body-centered tetragonal In: calculated and measured properties

Lattice constant a
- calculated, PBEsol: 3.807 Å
- calculated, r²SCANh: 3.279 Å
- calculated, PBE: 3.462 Å
- calculated, optB88-vdW: 3.313 Å
- calculated, HSEsol: 3.259 Å
- calculated, BLYP: 3.396 Å
- calculated, MS2: 3.19 Å
- calculated, HSE06: 3.313 Å
- calculated, AM05: 3.191 Å
- calculated, r2SCAN: 3.286 Å
- calculated, LAK: 3.308 Å
- calculated, PBE0: 3.296 Å
- calculated, LDA: 3.165 Å
- calculated, vdW-DF-cx: 3.199 Å
- measured: 3.25 Å (A6, body-centred tetragonal cell)
- measured: 4.598 Å (tetragonal, 298 K, face-centred cell)

Lattice constant c
- calculated, PBE0: 4.876 Å
- calculated, LAK: 5.316 Å
- calculated, r2SCAN: 4.844 Å
- calculated, vdW-DF-cx: 5.045 Å
- calculated, PBEsol: 3.559 Å
- calculated, r²SCAN0: 4.844 Å
- calculated, BLYP: 5.374 Å
- calculated, HSE06: 4.852 Å
- calculated, RPBE: 5.022 Å
- calculated, revPBE: 4.999 Å
- calculated, r²SCANh: 4.849 Å
- calculated, revTPSS: 4.994 Å
- calculated, PBE: 4.591 Å
- calculated, LDA: 4.908 Å
- measured: 4.946 Å (tetragonal)
- measured: 4.95 Å (A6, body-centred tetragonal cell)
- measured: 4.946 Å (tetragonal, 299 K)
- measured: 4.947 Å (In type, tI2, 298 K)

Plasma energy
- calculated, PW91: 9.958 eV
- calculated, r2SCAN: 10.65 eV
- calculated, optB86b-vdW: 10.25 eV
- calculated, PBEsol+D3(BJ): 11.03 eV
- calculated, PBEsol: 10.72 eV
- calculated, PBE: 10.04 eV
- calculated, r²SCAN+rVV10: 11.01 eV
- calculated, vdW-DF2: 7.963 eV
- calculated, AM05: 10.76 eV
- calculated, PBE+D4: 10.54 eV
- calculated, OFR2: 10.46 eV
- calculated, LDA: 10.58 eV
- calculated, PBE+D3: 10.39 eV
- calculated, WC: 10.69 eV
- measured: 10.9 eV (unrestricted Drude plus two-Lorentz fit)

C12
- calculated, r2SCAN: 40.89 GPa
- calculated, PET-MAD-S 1.6 (machine-learned potential): 35.4 GPa
- calculated, LDA: 44.29 GPa
- calculated, WC: 42.56 GPa
- calculated, SevenNet-l3i5 (machine-learned potential): 32.27 GPa
- calculated, RPBE: 22.7 GPa
- calculated, PBEsol: 40.1 GPa
- calculated, AM05: 27.1 GPa
- calculated, vdW-DF3-opt2: 22.3 GPa
- calculated, r²SCAN+SOC: 39.7 GPa
- calculated, PBE: 30.42 GPa
- calculated, rev-vdW-DF2: 22.5 GPa
- calculated, optB88-vdW: 25 GPa
- calculated, SCAN: 26.7 GPa
- measured: 40.06 GPa (bct, single crystal, 300 K)

Transverse speed of sound
- calculated, rVV10: 0.611 km/s
- calculated, RPBE: 0.785 km/s
- calculated, vdW-DF-cx: 1.08 km/s
- calculated, revTPSS: 1.16 km/s
- calculated, SCAN: 0.796 km/s
- calculated, optB88-vdW: 0.811 km/s
- calculated, MS2: 1.09 km/s
- calculated, PBE+D3: 0.802 km/s
- calculated, LDA: 0.991 km/s
- calculated, r2SCAN: 0.889 km/s
- calculated, PBE: 0.711 km/s
- calculated, PBEsol: 0.773 km/s
- calculated, revPBE: 0.784 km/s
- calculated, AM05: 1.09 km/s
- measured: 0.74 km/s (293 K)
- measured: 710 m/s, or 0.71 km/s (A6 (tetragonal))